Simulation summary

GaIrBe₄ (No. 216) | r2SCAN | mass density: 8.641 g/cm³ | average nearest-neighbor distance ⟨d_NN⟩: 2.285 Å | cell parameter a: 6.119 Å | average nearest-neighbor distance at the 16-coordinate Ga site: 2.565 Å
CsYS2 (P63/mmc) | PBEsol | mass density: 4.259 g/cm³ | average nearest-neighbor distance ⟨d_NN⟩: 2.914 Å | cell parameter a: 4.034 Å | c: 15.82 Å | average nearest-neighbor distance at the 6-coordinate Y site: 2.748 Å
ZrScO (No. 129) | r2SCAN | mass density: 5.525 g/cm³ | average nearest-neighbor distance ⟨d_NN⟩: 2.314 Å | cell parameter a: 3.127 Å | c: 9.356 Å | avg. 1NN shell distance (Zr site): 2.523 Å
Ga₂MgTeSe₃ (No. 1) | PBEsol | mass density: 4.711 g/cm³ | average nearest-neighbor distance ⟨d_NN⟩: 2.475 Å | cell parameter a: 5.770 Å | b lattice parameter: 5.891 Å | c: 6.767 Å | mean Te–neighbor distance (3 nearest neighbors): 2.671 Å
ordered Mg₀.₂₅Zn₀.₇₅Te (No. 215) | r2SCAN | mass density: 5.087 g/cm³ | average nearest-neighbor distance ⟨d_NN⟩: 2.674 Å | cell parameter a: 6.202 Å | mean Zn–neighbor distance (4 nearest neighbors): 2.662 Å | mean Mg–neighbor distance (4 nearest neighbors): 2.760 Å
AlCsSi (No. 194) | r2SCAN | mass density: 3.179 g/cm³ | average nearest-neighbor distance ⟨d_NN⟩: 2.965 Å | cell parameter a: 4.257 Å | c: 12.51 Å | average nearest-neighbor distance at the 12-coordinate Cs site: 3.978 Å
Li2AgSn (Fm-3m) | r2SCAN | mass density: 5.859 g/cm³ | average nearest-neighbor distance ⟨d_NN⟩: 2.808 Å | cell parameter a: 6.484 Å | average nearest-neighbor distance at the 8-coordinate Li site: 2.808 Å [experiment: a = 6.565 Å (diffraction)]
Al₂Ni₃CuHf₂ (No. 115) | r2SCAN | mass density: 9.656 g/cm³ | average nearest-neighbor distance ⟨d_NN⟩: 2.620 Å | cell parameter a: 4.290 Å | c: 6.079 Å | average nearest-neighbor distance at the 8-coordinate Cu site: 2.639 Å
WZnF₆ (No. 148) | r2SCAN | mass density: 5.851 g/cm³ | average nearest-neighbor distance ⟨d_NN⟩: 1.974 Å | c: 14.23 Å | average nearest-neighbor distance at the 6-coordinate W site: 1.966 Å
Mo₃ZrC₂N₂ (No. 47) | r2SCAN | mass density: 8.344 g/cm³ | average nearest-neighbor distance ⟨d_NN⟩: 2.176 Å | cell parameter a: 3.104 Å | b lattice parameter: 4.478 Å | c: 6.173 Å | average nearest-neighbor distance at the 6-coordinate Mo site: 2.199 Å
AuSr₂ (No. 64) | r2SCAN | mass density: 4.852 g/cm³ | average nearest-neighbor distance ⟨d_NN⟩: 3.103 Å | cell parameter a: 4.579 Å | b lattice parameter: 7.665 Å | c: 14.52 Å | average nearest-neighbor distance at the 3-coordinate Sr site: 3.117 Å
CuBa₂TeO₆ (No. 139) | r2SCAN | mass density: 6.856 g/cm³
Al₄GaN₂As₃ (No. 160) | r2SCAN | mass density: 4.090 g/cm³ | average nearest-neighbor distance ⟨d_NN⟩: 2.152 Å | cell parameter a: 3.648 Å | c: 45.49 Å | average nearest-neighbor distance at the 4-coordinate N site: 2.102 Å
Lu₂Sr₃O₅Te (No. 123) | HSE06 | mass density: 6.517 g/cm³ | average nearest-neighbor distance ⟨d_NN⟩: 2.426 Å | cell parameter a: 4.302 Å | c: 11.29 Å | average nearest-neighbor distance at the 5-coordinate Lu site: 2.150 Å
ordered Mg₀.₅Zn₀.₅Cu (No. 123) | r2SCAN | mass density: 6.613 g/cm³ | average nearest-neighbor distance ⟨d_NN⟩: 2.624 Å | cell parameter a: 4.007 Å | c: 3.390 Å | average nearest-neighbor distance at the 12-coordinate Cu site: 2.694 Å
Sn₇InAu₂ (No. 1) | r2SCAN | mass density: 8.784 g/cm³ | average nearest-neighbor distance ⟨d_NN⟩: 2.879 Å | cell parameter a: 6.532 Å | b lattice parameter: 6.575 Å | c: 6.729 Å | mean Sn–neighbor distance (4 nearest neighbors): 2.971 Å
Zn₃Cd₃Se₂Te₄ (No. 8) | r2SCAN | mass density: 5.597 g/cm³ | average nearest-neighbor distance ⟨d_NN⟩: 2.603 Å | cell parameter a: 22.83 Å | b lattice parameter: 4.356 Å | c: 7.171 Å | conventional unit-cell parameter β: 90.06 deg
AgLuFr₂I₆ (No. 225) | r2SCAN | mass density: 5.677 g/cm³ | average nearest-neighbor distance ⟨d_NN⟩: 3.238 Å | cell parameter a: 12.04 Å | mean I–neighbor distance (2 nearest neighbors): 3.009 Å
Mn₃V₂Si (No. 166) | r2SCAN (remark: doubtful) | mass density: 6.346 g/cm³ | average nearest-neighbor distance ⟨d_NN⟩: 2.503 Å | cell parameter a: 4.811 Å | c: 11.55 Å | average nearest-neighbor distance at the 16-coordinate V site: 2.833 Å
SnCuMg₂ (No. 216) | PBEsol | mass density: 5.056 g/cm³ | average nearest-neighbor distance ⟨d_NN⟩: 2.909 Å | cell parameter a: 6.719 Å | average nearest-neighbor distance at the 8-coordinate Mg site: 2.909 Å
Ba₃O₂Te (No. 164) | HSE06 | mass density: 5.846 g/cm³ | average nearest-neighbor distance ⟨d_NN⟩: 2.933 Å | cell parameter a: 4.197 Å | c: 10.64 Å | average nearest-neighbor distance at the 6-coordinate Te site: 3.355 Å
Bi₃Li₁₂Sb (No. 221) | PBEsol | mass density: 4.792 g/cm³ | average nearest-neighbor distance ⟨d_NN⟩: 2.848 Å | cell parameter a: 6.606 Å | mean Sb–neighbor distance (8 nearest neighbors): 2.834 Å | mean Bi–neighbor distance (8 nearest neighbors): 2.869 Å
β-Sn₃N₄ (No. 176) | r2SCAN | mass density: 5.873 g/cm³ | average nearest-neighbor distance ⟨d_NN⟩: 2.031 Å | cell parameter a: 8.848 Å | c: 3.438 Å | mean Sn–neighbor distance (4 nearest neighbors): 2.039 Å [experiment: Sn3N4 (γ, spinel, Fd-3m): density = 7.42 g/cm³]
In7N2P4As (R3m) | r2SCAN | mass density: 5.303 g/cm³ | average nearest-neighbor distance ⟨d_NN⟩: 2.398 Å | cell parameter a: 4.014 Å | c: 69.38 Å | avg. 1NN shell distance (In site): 2.460 Å
Ru₃Nb₂Ca (No. 123) | PBEsol | mass density: 8.705 g/cm³ | average nearest-neighbor distance ⟨d_NN⟩: 2.708 Å | cell parameter a: 3.162 Å | c: 10.10 Å | average nearest-neighbor distance at the 14-coordinate Ca site: 3.136 Å
ScAcSeO₆ (No. 149) | r2SCAN | mass density: 5.965 g/cm³ | average nearest-neighbor distance ⟨d_NN⟩: 1.920 Å | cell parameter a: 5.227 Å | c: 5.258 Å | average nearest-neighbor distance at the 6-coordinate Se site: 1.808 Å
GePb₁₀C (No. 156) | r2SCAN | mass density: 8.237 g/cm³ | average nearest-neighbor distance ⟨d_NN⟩: 2.787 Å | cell parameter a: 4.619 Å | c: 23.53 Å | avg. 1NN shell distance (Pb site): 2.909 Å
Cd₃PbSe₃S (No. 8) | r2SCAN | mass density: 5.604 g/cm³ | average nearest-neighbor distance ⟨d_NN⟩: 2.626 Å | cell parameter a: 8.817 Å | b lattice parameter: 8.746 Å | c: 7.402 Å | conventional unit-cell parameter β: 122.4 deg
ordered InSn₀.₂₅Ge₀.₇₅Bi (No. 8) | PBEsol | mass density: 8.787 g/cm³ | average nearest-neighbor distance ⟨d_NN⟩: 3.078 Å | cell parameter a: 9.948 Å | b lattice parameter: 9.953 Å | c: 6.700 Å | conventional unit-cell parameter β: 111.6 deg
TlAgCs₂Cl₂F₄ (No. 139) | r2SCAN | mass density: 5.134 g/cm³ | average nearest-neighbor distance ⟨d_NN⟩: 2.506 Å | cell parameter a: 6.793 Å | c: 10.16 Å | mean F–neighbor distance (2 nearest neighbors): 2.402 Å | mean Cl–neighbor distance (2 nearest neighbors): 2.541 Å
ordered Hf₀.₇₅Zr₀.₂₅AuAl (No. 44) | r2SCAN | mass density: 11.63 g/cm³ | cell parameter a: 4.416 Å | b lattice parameter: 12.86 Å | c: 7.656 Å | mean Zr–neighbor distance (14 nearest neighbors): 3.054 Å | mean Hf–neighbor distance (14 nearest neighbors): 3.040 Å
Au₃YP (No. 107) | PBEsol | mass density: 12.44 g/cm³ | average nearest-neighbor distance ⟨d_NN⟩: 2.553 Å | cell parameter a: 4.065 Å | c: 11.49 Å | avg. 1NN shell distance (Au site): 2.493 Å